Simulation summary

[HSE06] LuGaB2O5N (#1), close dopant pair: calculated widest gap near the Fermi level = 2.539 eV, calculated gap between filled and empty levels = 2.539 eV, net spin moment of the cell = 2 μB, largest spin moment on one atom = 0.563 μB, interaction energy of the pair (negative for attraction) = -0.174 eV
[GW (G0W0@r2SCAN)] CaCr2Se4 (#10), titanium incorporated on the chromium sublattice (Ti_Cr) (site 2 of 2), on 1 of 8 sublattice sites (remark: doubtful): calculated widest gap near the Fermi level = 0.872 eV, calculated gap between filled and empty levels = 0.872 eV
[GW (G0W0@HSE06)] YCd2SbO6 (#146), phosphorus incorporated on the antimony sublattice (P_Sb), on 1 of 4 sublattice sites: calculated widest gap near the Fermi level = 3.721 eV, calculated gap between filled and empty levels = 3.721 eV
[HISS] Ruddlesden-Popper Sr2TiO4 (I4/mmm), Se substituting for O (next to 1 Ti), 2.78% Se: calculated widest gap near the Fermi level = 3.631 eV, calculated gap between filled and empty levels = 3.631 eV [measured: undoped Sr2TiO4 (I4/mmm): band gap = 3.5 eV (powder, UV-Vis against BaSO4)]
[r2SCAN] Ga5AlN3Sb3 (#8), neutral aluminum-on-antimony antisite (Al_Sb) (site 2 of 2), 36-atom simulation cell: calculated widest gap near the Fermi level = 0.248 eV, calculated gap between filled and empty levels = 0.248 eV
[r2SCAN+rVV10] monoclinic cobalt metagermanate, neutral germanium-on-cobalt antisite (Ge_Co) (site 2 of 2), 40-atom simulation cell: calculated widest gap near the Fermi level = 1.194 eV, calculated gap between filled and empty levels = 1.194 eV
[GW (G0W0@r2SCAN)] In7GaSe6S2 (#1), neutral vacant selenium site (Va_Se) (site 3 of 6), 32-atom simulation cell: calculated widest gap near the Fermi level = 1.014 eV, calculated gap between filled and empty levels = 1.014 eV
[r2SCAN] Ta2O5 (Cmmm), Mo substituting for Ta, 25% Mo: calculated widest gap near the Fermi level = 1.250 eV, calculated gap between filled and empty levels = 0.000 eV [measured: undoped Ta2O5 (phase not stated): band gap = 4.2 eV (300 K)]
[HSE06] Hf2TiN2O3 (#38), neutral vacant oxygen site (Va_O) (site 1 of 4), 48-atom simulation cell (remark: doubtful): calculated widest gap near the Fermi level = 1.652 eV
[HSE06] manganese selenide (MnSe) (#25), gallium incorporated on the manganese sublattice (Ga_Mn) (7-fold site), on 1 of 12 sublattice sites: calculated widest gap near the Fermi level = 0.347 eV, calculated gap between filled and empty levels = 0.085 eV, net spin moment of the cell = 4 μB, largest spin moment on one atom = 4.524 μB [measured: undoped MnSe (NaCl type, Fm-3m): band gap = 2.5 eV]
[HSE06] cubic SrTiO3 (Pm-3m): calculated widest gap near the Fermi level = 3.361 eV, calculated gap between filled and empty levels = 3.361 eV [measured: band gap = 3.2 eV (powder, photoelectrochemical photocurrent spectrum)]
[HSE06] Be2Si2PAs3 (#5), germanium incorporated on the arsenic sublattice (Ge_As) (site 1 of 2), x_Ge = 4.17%: calculated widest gap near the Fermi level = 1.382 eV, calculated gap between filled and empty levels = 0.000 eV